With HSE, we obtain for a neutral tin vacancy in Zn₃Sn₂O₇ [Cmc2₁] (calculated in a cell of 48 atoms) a calculated gap between the highest occupied and lowest unoccupied levels of 1.368 eV, a total spin magnetic moment of the cell of 4 μ_B and a largest local magnetic moment (spin contribution) of 0.783 μ_B. With HISS, we obtain for Ga₄BP₅(112̄0) surface [R3m] (slab thickness = 3.7 Å) a calculated energy band gap of 2.66 eV. With N12, we obtain for a neutral chromium antisite on the platinum site (12-fold site) in CrPt₅P [P4/mmm] (relative to the pure elements, supercell of 28 atoms) (remark: doubtful: it includes the strain energy of another functional's geometry) an E_f of 0.39 eV. With HSE, we obtain for Ca₂Cu₂Sn [C2/c] (remark: doubtful: it includes the strain energy of another functional's geometry) a heat of formation of -0.39 eV/atom. With r2SCAN+D3(BJ), we obtain for P substituting for O in MoOCl4 [I4] (1 in 4) a length of lattice vector a of 8.004 Å, a unit-cell edge length c of 4.588 Å, an average distance from the impurity site to its closest neighbour of 2.142 Å and a relative variation of the volume per atom of 4.958 %. Calculations on LiBaP [P63/mmc] with r²SCAN yield a length of lattice vector a of 4.509 Å and a unit-cell edge length c of 8.723 Å. In the lab, it shows a = 4.5, c = 8.605 Å (diffraction cell quoted from ICSD 416890). With r²SCAN, we obtain for a neutral cobalt vacancy (site 3 of 3) in Co₃Ni₅ [Pmm2] (32-atom supercell, Co-rich conditions) an E_f of 1.59 eV. Calculations on Nb₂CN(110) surface [Cmc2₁] (slab thickness = 8.2 Å) with MS-B86bl yield an electron work function of 2.64 eV. Calculations on a thin film exposing the (100) face of ScNiSn (~10 Å thick, outermost Sn replaced by Ge) with HSE yield an electron work function of 4.35 eV. Calculations on tantalum substituting for zirconium (12-fold site) in Zr₅Te₄ [I4/m] (Ta doping level: 6.67%) with r2SCAN-L yield a DOS within ~0.4 eV of EF of 0.615 states/eV per atom. With TM, we obtain for Mo₂PtPd₆(100) surface [C2/m] (slab thickness = 11.0 Å) an electron work function of 4.51 eV. With GGA-PBEsol, we obtain for a sheet of VSe2 an electron work function of 5.47 eV. With r2SCAN+SOC, we obtain for CaGeTe₂ [Pm] a calculated width of the largest electronic gap close to EF of 0.938 eV and a calculated gap between the highest occupied and lowest unoccupied levels of 0.938 eV. Calculations on a neutral palladium vacancy (9-fold site) in Ca₃Pd₄Bi₂ [C2/m] (relative to the pure elements, supercell of 36 atoms) with GGA-PBEsol yield an E_f of 0.91 eV. Calculations on a sheet of HfNb2Se6 [C2/m] (1 layer) with rVV10 yield an electron work function of 5.27 eV. Calculations on Zn substituting for In in InAsS4 [I-4] (1 in 5) with HSE (remark: doubtful: the moment doesn't fit the electron count, so bands are partly filled on this k-mesh) yield a calculated width of the largest electronic gap close to EF of 2.894 eV, a calculated gap between the highest occupied and lowest unoccupied levels of 0.000 eV, a total spin magnetic moment of the cell of 0.500 μ_B and a largest local magnetic moment (spin contribution) of 0.052 μ_B. With GGA-PBEsol, we obtain for the (010) surface of Au4Cu5Zn [C2/m] (5.8 Å film) a surface energy per unit area of 1.45 J/m^2. With PBEsol+U, we obtain for GeCu₂O₄ [C2/c] a largest local magnetic moment (spin contribution) of 0.667 μ_B. Experimentally, GeCu2O4 (I41/amd) has an ordered moment of 0.89 μB (for Cu, roughly, at 2 K, by neutron diffraction, on a powder). With HISS+SOC, we obtain for InAl₂AsSb₂(100) surface [Imm2] (slab thickness = 10.8 Å) (remark: doubtful: it includes the strain energy of another functional's geometry) a surface energy per unit area of 0.66 J/m^2. With vdW-DF2, we obtain for HgZnSSe(010) surface [Pm] (slab thickness = 18.1 Å) an ionization energy of 5.77 eV. With GGA-PBEsol, we obtain for Na₂Li₂SrP₂(112̄0) surface [R3̄m] (slab thickness = 8.8 Å) an ionization energy of 3.44 eV. With r2SCAN+D3(BJ), we obtain for ordered Cd₀.₅Zn₀.₅S(010) surface [Pmc2₁] (slab thickness = 20.6 Å) an E_vac − E_CBM of 3.95 eV. With HSE, we obtain for La2GaAl5 [Amm2] a DOS within ~0.4 eV of EF of 0.264 states/eV per atom. Calculations on Mg substituting for Ni in Ni3N [P6322] (1 in 18) with BEEF-vdW yield a DOS within ~0.4 eV of EF of 0.599 states/eV per atom.